Computed values

trigonal Sn4Ba2Te5Se (No. 164), carriers: both
functional: PBEsol, with HSE06's band energies
mobility of electrons along the most favourable axis, calculated with full matrix elements: 290 cm²/Vs
basal-plane electron mobility (tetragonal, trigonal or hexagonal crystal): 290 cm²/Vs
electron mobility along the c axis of a tetragonal, trigonal or hexagonal crystal: 6 cm²/Vs
product of the electron mobility and the 3/2 power of the relative DOS effective mass: 30 cm²/Vs
electron momentum scattering time: 23 fs
magnitude of the Seebeck coefficient at an electron concentration of 10¹⁸ cm⁻³ in that model: 330 μV K⁻¹

AgNiCoO4 (P21/m)
functional: r2SCAN
cell volume per atom: 11.0 Å^3/atom

hexagonal GeS (No. 186)
functional: HSE06+D3
calculated band gap E_g: 1.90 eV
measured: GeS (Pnma): band gap = 1.59 eV (single crystal, room-temperature absorption)

monoclinic V2TiO7 (No. 5)
functional: r²SCAN+U
high-frequency relative permittivity: 4.78
wavenumber of the softest optical phonon: 103 cm⁻¹
maximum phonon frequency ω_max at Γ (with NAC): 1039 cm⁻¹
maximum principal refractive index n_max: 2.33
maximum principal value of the titanium Born effective charge tensor: 8.67 e

2H AlCu3 martensite
functional: r2SCAN
B_0: 152 GPa

trigonal HgSe7 (No. 152)
functional: r²SCAN+rVV10
formation energy from the elements: -0.05 eV atom⁻¹

tetragonal SiTe2 (No. 122), temperature: 300
functional: Boltzmann equation in r²SCAN
isotropic average of the lattice thermal conductivity at 300 K at the r2SCAN level: 3.26 W/(m K)
minimum over directions of the lattice thermal conductivity κ_l at 300 K from r2SCAN Boltzmann transport: 3.09 W/(m K)
max-to-min anisotropy ratio of the phonon thermal conductivity at 300 K from r²SCAN BTE calculations: 1.17
mean ratio of phonon line width to phonon frequency at 300 K (DFT-BTE, r2SCAN): 0.72 %
relative coherence contribution to the lattice thermal conductivity at 300 K (BTE, r2SCAN): 1.61 %

Rh2Ir (Pnma)
functional: HSE06
formation energy from the elements: -0.02 eV atom⁻¹